TiCrC2 (space group R-3m, no. 166), -1.2% uniaxial strain along [0001] by PET-OMat-S (machine-learned potential) -> strain energy per atom 1.628 meV/atom, σ (uniaxial, tension positive) -4.580 GPa
MgSnS2 (space group P4/mmm, no. 123) by PET-OMat-S (machine-learned potential) -> average volume per atom 21.9 A^3/atom
TiSiO4 (space group C2, no. 5) by r2SCAN (remark: doubtful) -> average electron effective mass 6.83 m_0
MgCdZnO3 (space group Cm, no. 8), +1.5% biaxial strain in the (001) plane by PBEsol -> strain energy per atom 2.358 meV/atom, avg. in-plane stress (+ = tension) 2.000 GPa
SiHfCN (space group P4/mmm) by MACE-MPA-0 (machine-learned potential) -> average volume per atom 10.9 A^3/atom
Li2PdAl (space group F-43m, no. 216) by vdW-DF2 -> N(E_F) 0.394 states/eV per atom, mean Fermi velocity ⟨v_F⟩ 8.160 10⁵ m/s
Na2PO8Cl (space group P3, no. 143) by SevenNet-0 (machine-learned potential) -> average volume per atom 24.5 A^3/atom
BAl3N4 (space group Cm, no. 8) by MACE-MPA-0 (machine-learned potential) -> average volume per atom 9.5 A^3/atom
GaAlNAs (space group R3m, no. 160) by PBEsol (remark: doubtful: it includes the strain energy of another functional's geometry) -> enthalpy of formation -0.27 eV atom⁻¹
Ca2ZrSnO6 (space group Amm2, no. 38) by SevenNet-l3i5 (machine-learned potential) -> lowest Γ-point phonon frequency excluding acoustic modes (imaginary reported as negative) -154.8 cm^-1
L10 NiCu, -2.4% biaxial strain in the (001) plane, other dimensions held by r2SCAN -> calculated band gap E_g 0.00 eV
MgB2ZrO6 (space group R-3, no. 148), on the lattice of MgB2TiO6 by r2SCAN -> calculated E_g (direct) 5.237 eV
hcp Sc (space group P6_3/mmc, no. 194) by WC -> density of states within about 0.4 eV of the Fermi energy 1.702 states/eV per atom
AgCuS (space group Cmcm, no. 63) by r2SCAN (remark: without LO-TO splitting) -> ω_max(Γ) 302 cm^-1
Ag5CuSn2 (space group Pmm2) by PET-OMAD-S (machine-learned potential) -> lowest Γ-point phonon frequency excluding acoustic modes (imaginary reported as negative) 22.37 cm^-1
Cs2AgTaS4 (space group Fddd), +3% uniaxial strain along [001], other dimensions held by PBEsol -> strain energy per atom 1.524 meV/atom, σ (uniaxial, tension positive) 0.609 GPa
InLiO (space group P4/mmm, no. 123), -0.8% biaxial strain in the (110) plane by LDA (remark: without LO-TO splitting) -> ω_max(Γ) 375 cm^-1
Co3PdB2 (space group Fmm2, no. 42), no spin by PBEsol -> cell parameter a 4.286 Å, b-axis length 7.163 Å, c lattice constant 7.137 Å, calculated density 9.242 g/cm³, average nearest-neighbor distance 2.131 Å
Sn (space group Imma, no. 74) by PBE -> average volume per atom 28.9 A^3/atom; vs lab value: Sn (I41/amd): volume = 27.06 Å³/atom (298 K, diffraction)
CuNiRh4S8 (space group F-43m, no. 216) by PBE -> enthalpy of formation -0.46 eV atom⁻¹
Sr4Al2PN (space group Amm2, no. 38), on the lattice of Sr4In2PN by PBE (remark: doubtful: the average over energy may be far from the value at the Fermi level itself, and can even change the other way) -> density of states within about 0.2 eV of the Fermi energy 0.524 states/eV per atom
GaAl2BAs4 (space group Pmm2, no. 25) by r2SCAN -> calculated band gap E_g 1.07 eV
wurtzite CdS (space group P63mc), +4.5% shear strain between [11-20] and [0001] by Stillinger-Weber (force field) -> strain energy per atom 6.132 meV/atom, shearing stress 1.778 GPa
GeTiO4 (space group P-421m), on the lattice of HfTiO4 by PBE (remark: without LO-TO splitting) -> ω_max(Γ) 642 cm^-1